[DFT (r2SCAN)] LiCaPb [P-6m2, no. 187], (0001)-oriented surface: γ_surf = 0.61 J m-2
[PBEsol with the coupling to phonons] calcium nickel nitride (CaNiN) [P4_2/mmc, no. 131]: γ = 3.28 mJ/(mol K²)
[r²SCAN+U] Sr3CuMnO6 [C2/c, no. 15] (remark: without scattering by spins): BTE-calculated LTC along the a axis at 300 K using r2SCAN+U = 5.36 W m⁻¹ K⁻¹, lattice thermal conductivity along the b axis at 300 K (BTE, r2SCAN+U) = 3.91 W m⁻¹ K⁻¹, r²SCAN+U Boltzmann transport lattice thermal conductivity κ_lat along [001] at 300 K = 5.88 W m⁻¹ K⁻¹, lattice thermal conductivity along the most conductive direction at 300 K (BTE, r2SCAN+U) = 6.32 W m⁻¹ K⁻¹, r2SCAN+U BTE mean phonon thermal conductivity at 300 K neglecting phonon-isotope scattering = 5.09 W m⁻¹ K⁻¹
[Boltzmann equation in the hybrid HSE06] strontium scandate (SrSc2O4) [Cmcm, no. 63], temperature: 300: mean phonon thermal conductivity at 300 K from Boltzmann transport with the HSE06 hybrid functional = 8.29 W m⁻¹ K⁻¹, phonon thermal conductivity κph in the direction where it is lowest, from the Boltzmann equation with HSE06 at 300 K = 6.65 W m⁻¹ K⁻¹, highest-to-lowest directional ratio of lattice thermal conductivity κl at 300 K obtained by solving the BTE with HSE06 = 1.61, average phonon linewidth as a percentage of frequency at 300 K from a BTE calculation at the HSE06 level = 2.05 %, relative coherence contribution to the lattice thermal conductivity at 300 K (BTE, HSE06) = 5.42 %
[DFT (r2SCAN)] SrPd4As2 [P42/mnm], (100) surface: workfunction = 2.96 eV
[Boltzmann equation in r²SCAN] Cd2ZnSe3 [Imm2, no. 44]: Wigner coherence term as a fraction of the total lattice thermal conductivity at 300 K (r2SCAN, Boltzmann transport) = 1.68 %, κL,max/κL,min at 300 K (r2SCAN, BTE) = 1.12, lattice thermal conductivity along the least conductive direction at 300 K (BTE, r2SCAN) = 5.37 W m⁻¹ K⁻¹, average frequency-normalised phonon linewidth at 300 K (Boltzmann transport, r2SCAN) = 2.25 %, average lattice thermal conductivity at 300 K from the Boltzmann transport equation with r2SCAN = 5.68 W m⁻¹ K⁻¹, direction-averaged κL (r2SCAN, 300 K, 20 nm grains) = 1.45 W m⁻¹ K⁻¹; vs measured: Cd2ZnSe3 (alloy, P63mc): thermal conductivity 2.449 W/(m K) (295 K, photopyroelectric diffusivity and effusivity)
[r²SCAN+rVV10] MgHg2Se3 [Imm2, no. 44]: volumetric mass density = 6.56 g cm⁻³, energy relative to the most stable decomposition products = 34 meV/atom, cohesive energy = 2.51 eV/atom
[DFT (r2SCAN)] alpha-La2W2O9: volumetric mass density = 7.47 g cm⁻³, energy relative to the most stable decomposition products = -24 meV/atom, cohesive energy = 6.83 eV/atom
[DFT (r2SCAN)] YRh3B2 [P6/mmm]: volumetric mass density = 8.87 g cm⁻³, energy relative to the most stable decomposition products = 2 meV/atom, cohesive energy = 6.24 eV/atom, total DOS at the Fermi energy = 0.36 per eV per atom
[DFT (r2SCAN)] FeSb2O6 [P4_2/mnm, no. 136]: average volume per atom = 11.5 Å^3/atom
[DFT (r2SCAN)] Y2CuAl3 [R-3m]: net spin moment = 0.00 μB per atom
[DFT (r2SCAN)] Ni5GeAs [P4/mmm]: line resistivity at 8 nm linewidth and 300 K (square cross-section, r2SCAN with any spin-orbit coupling correction) = 37.8 μΩ·cm, electron Drude lifetime τD at T = 300 K from r2SCAN, with spin–orbit correction if any = 16.3 fs, ρph(77 K) from Ziman's formula (r2SCAN, with any SOC correction) = 3.85 μΩ·cm, Drude plasma frequency from r2SCAN, SOC-corrected where applicable = 3.51 eV, temperature coefficient of the phonon-limited resistivity at 300 K (r2SCAN, with any spin-orbit correction) = 0.363 % per K, maximum-to-minimum directional resistivity ratio = 1.15
[DFT (r2SCAN)] SrMg5Al2 [Immm, no. 71]: net spin moment = 0.00 μB per atom
[r²SCAN+rVV10] CsAs2Te4 [P-1, no. 2]: average volume per atom = 36.8 Å^3/atom
[Boltzmann equation in r²SCAN, with Sr's mass set to 24.3] Sr4Ta2O9 [P-3c1, no. 165], temperature: 300, mass of: Sr, mass: 24.3: share of κ_lat due to interband phonon tunnelling at 300 K (r2SCAN, Boltzmann equation, mass substitution on one element) = 25.81 %, Γ_4ph/Γ_total of heat-carrying phonons at 300 K (r2SCAN, BTE, mass of one element changed) = 6.3 %, phonon mean free path at 50% cumulative lattice thermal conductivity at 300 K (BTE, r2SCAN, one element's mass changed) = 9.1 nm, BTE-calculated LTC along the a axis at 300 K using r2SCAN with one element assigned a different mass = 2.61 W m⁻¹ K⁻¹, b-direction κph at 300 K from the Peierls–Boltzmann equation at the r²SCAN level, with one element assigned a different atomic mass = 2.61 W m⁻¹ K⁻¹, lattice thermal conductivity along the c axis at 300 K (BTE, r2SCAN, one element's mass modified) = 2.89 W m⁻¹ K⁻¹
[G0W0 with spin-orbit coupling] Ag2MgGeO4 [I-4, no. 82]: calculated band gap = 2.26 eV
[r²SCAN, Reuss's bound at 300 K] ScAlCO [P6_3mc, no. 186]: BR (300 K, r2SCAN) = 178.6 GPa
[AMSET without the carriers' screening of phonons (r²SCAN's bands fitted to HSE06's, with spin-orbit coupling)] AgHgSI [P2_12_12_1, no. 19]: Fröhlich scattering fraction for holes in the impurity-free crystal at 600 K = 96 %, p-type power factor anisotropy at 600 K (AMSET, best-axis peak over worst-axis value at the same doping) = 2.0, doping-optimised p-type AMSET power factor along the most favourable axis at 600 K = 2.2 μW/(cm K²), σ (p = 10¹⁹ cm⁻³, 600 K, AMSET) = 0.00 S/cm, μp from AMSET at 600 K and 10¹⁹ holes/cm³ = 0.0 cm² V⁻¹ s⁻¹
[DFT (r2SCAN)] Zr2InN [P63/mmc]: ΔHf = -1.22 eV/atom
[DFT (r2SCAN)] WTc2Si [Fm-3m, no. 225]: net spin moment = 0.00 μB per atom
[DFT (r2SCAN)] WRu4Ga3 [R-3m, no. 166]: bulk modulus K = 252 GPa
[phonons alone in r²SCAN, at 300 K] Pd5InTe [P4/mmm]: electronic mean free path ℓ at T = 300 K calculated with r²SCAN = 8.7 nm
[GW (G0W0 from r²SCAN)] Li3GaSiO5 [Pna21], start: r²SCAN: calculated band gap = 7.34 eV
[DD-r²SCANH with spin-orbit coupling] LaHfSbO6 [P312]: calculated band gap = 6.44 eV